Calculated properties

Crystal; Space group; System; Method; Result; experiment
WOBr4; I4; -1.5% biaxial strain parallel to (001); B3PW91; theoretical smallest direct gap 2.086 eV; -
ZnTe; P6_422; -3.6% biaxial strain parallel to (11-20); HSE06; "theoretical smallest direct gap 1.179 eV; hole mass (harmonic mean over directions) 0.206 m_e; energy relative to the unstrained cell 23.00 meV/atom; mean in-plane stress, positive in tension -3.926 GPa"; unstrained ZnTe (F-43m): band gap = 2.26 eV, hole mass = 0.6 m_e (300 K)
Sr2ZrPbO6; P2_1/c; -; BLYP; theoretical smallest direct gap 2.567 eV; -
CuH3NBr; P2_1; -; HSE06; theoretical smallest direct gap 2.889 eV; -